Ta2WMoN4 (P3m1) by hybrid DFT (HSE06) => average DOS within approximately ±0.2 eV of the Fermi level 0.244 states/eV per atom
CuZnHgBSe$_{4}$ (I$\bar{4}$, #82), +0.5% uniaxial strain along [100] by DFT (r2SCAN) => electron effective mass 0.09 m0
Al$_{2}$SnN (P6$_{3}$/mmc, #194) by PET-MAD-S 1.6 (machine-learned potential) (remark: doubtful: it relaxed to a cell whose proportions differ from the given one's by over 8%) => mean atomic volume 14.6 Å3/atom
TiS (P$\bar{6}$m2, #187), +2.4% biaxial strain in the (11-20) plane by MVS => average DOS within approximately ±0.2 eV of the Fermi level 0.149 states/eV per atom
LaMoO4 (I41/amd), on the lattice of GdMoO4 by hybrid DFT (HSE06) => magnetic moment 0.17 μ_B/atom
MgTe (Fm-3m), +1% uniaxial strain along [001] by DFT-LDA => mean atomic volume 25.1 Å3/atom; vs experiment: unstrained MgTe (P63mc): volume 32.42 Å³/atom (diffraction)
Au2CO3 (P21/m) by GW (G0W0@HSE06) => calculated smallest valence-to-conduction band gap at the same k-point 2.963 eV
TiCoPtAl (P4222) by MACE-MPA-0 (machine-learned potential) (remark: without LO-TO splitting) => highest Γ-point phonon frequency 347 cm⁻¹
CuNi$_{3}$Au$_{3}$In$_{3}$ (P3m1, #156) by DFT (PBEsol) => formation energy per atom -0.09 eV atom⁻¹
Ti2Ta2AgCu5 (P4mm) by DFT (r2SCAN) => lattice constant a 3.213 Å, lattice constant c 14.10 Å, density 10.07 g/cm³, average nearest-neighbor distance 2.631 Å
In$_{2}$TeSe, ultrathin sheet by DFT-LDA (remark: doubtful) => IP 5.73 eV
SnS (Cmcm, #63), on the lattice of ZnS by vdW-DF-C09 => average DOS within approximately ±0.2 eV of the Fermi level 0.338 states/eV per atom, avg. Fermi velocity v$_{F}$ 5.893 10⁵ m/s